First-principles data

optB86b-vdW gives half-Heusler GdPdBi a bulk modulus B0 of 82 GPa. vdW-DF2 predicts that marcasite-type FeSe2 (space group Pnnm) has a bulk modulus B0 of 87 GPa. When FeSe2 (Pnnm) is measured, the bulk modulus is 114.1 GPa (marcasite-type orthorhombic, single crystal, 300 K, single-crystal X-ray microdiffraction in diamond anvil cell). HSEsol gives zinc-blende ZnSe (space group F-43m) a bulk modulus B0 of 68 GPa. In the lab, ZnSe (F-43m) shows a bulk modulus of 64.57 GPa. optB86b-vdW predicts that bismuthinite (bismuth sulfide) has a bulk modulus B0 of 38 GPa. In the lab, it shows a bulk modulus of 38.9 GPa (powder, pressure-volume equation of state). revPBE predicts that AlB2-type magnesium diboride (space group P6/mmm) has a bulk modulus B0 of 143 GPa. When it is measured, the bulk modulus is 155 GPa (hexagonal MgB2 (AlB2 type), powder, 300 K, synchrotron x-ray diffraction in diamond anvil cell). DFT-r2SCAN gives matlockite-type barium fluorochloride a bulk modulus B0 of 47 GPa. When it is measured, the bulk modulus is 45 GPa (powder, high-pressure X-ray diffraction). RPBE gives rock-salt ytterbium monoselenide (space group Fm-3m) a bulk modulus B0 of 43 GPa. Experiment gives YbSe (Fm-3m) a bulk modulus of 61 GPa (powder, high-pressure X-ray diffraction). HSEsol gives CsCl-type thallium chloride a bulk modulus B0 of 29 GPa. In the lab, it shows a bulk modulus of 23.5 GPa.